Calculated properties

r²SCAN run on TlPO4 [Pnma] finished: formation energy per atom = -1.76 eV per atom
r²SCAN run on tetragonal YRu2Si2 [I4/mmm, #139] finished: formation energy per atom = -0.97 eV per atom
r²SCAN run on tetragonal GdNi2Ge2 [I4/mmm, #139] finished: formation energy per atom = -0.69 eV per atom
HSE run on InAlS3 [P61] finished: formation energy per atom = -0.96 eV per atom
r²SCAN run on orthorhombic lithium tetrachlorozincate [Cmmm, #65] finished: formation energy per atom = -1.76 eV per atom
r²SCAN run on RbTa(BO3)2 [R-3] finished: formation energy per atom = -2.77 eV per atom
r²SCAN run on trigonal ScHf10N12 [P-31m, #162] finished: formation energy per atom = -1.89 eV per atom
r²SCAN run on rhombohedral RbPaO3 [R-3, #148] finished: formation energy per atom = -3.29 eV per atom
r2SCAN+rVV10 run on RaPTe3 [P21/c] finished: formation energy per atom = -0.83 eV per atom
GGA-PBE run on tetragonal BaReRuP2 [I-4m2, #119] finished: formation energy per atom = -0.74 eV per atom
LDA run on rhombohedral SrYPd2 [R3, #146] finished: formation energy per atom = -0.66 eV per atom
r²SCAN run on trigonal Na2ZrP2 [P-3m1, #164] finished: formation energy per atom = -0.80 eV per atom
r²SCAN run on Mg2NiBeSi2 [Pmn21] finished: formation energy per atom = -0.20 eV per atom
GGA-PBE run on tetragonal YZrSb [P4/nmm, #129] finished: formation energy per atom = -0.84 eV per atom
r2SCAN+rVV10 run on SrAl4 [I4/mmm] finished: formation energy per atom = -0.26 eV per atom
r²SCAN run on orthorhombic Zr2Ga3Sb [Pmma, #51] finished: formation energy per atom = -0.54 eV per atom
r²SCAN run on tetragonal BaPdH2 [P4/mmm, #123] finished: formation energy per atom = -0.56 eV per atom
GGA-PBE run on orthorhombic LuPt [Cmcm, #63] finished: formation energy per atom = -1.25 eV per atom [experimental value: LuPt (Pnma): formation enthalpy = -1.227 eV/atom (298 K, high temperature calorimetry)]
r²SCAN run on rhombohedral Ca4PtO6 [R-3c, #167] finished: formation energy per atom = -2.58 eV per atom
GGA-PBE run on tetragonal CsRh2Se2 [I4/mmm, #139] finished: formation energy per atom = -0.48 eV per atom
r²SCAN run on orthorhombic sodium dithiophosphate [Fmm2, #42] finished: formation energy per atom = -1.69 eV per atom
r2SCAN+rVV10 run on tetragonal RbNdTe4 [P4/nbm, #125] finished: formation energy per atom = -1.15 eV per atom
r²SCAN run on hexagonal Mg2Ni [P6222, #180] finished: formation energy per atom = -0.12 eV per atom [experimental value: formation enthalpy = -39.57 kJ/mol (calorimetry)]
r²SCAN run on tetragonal Cs3PtH5 [P4/mbm, #127] finished: formation energy per atom = -0.43 eV per atom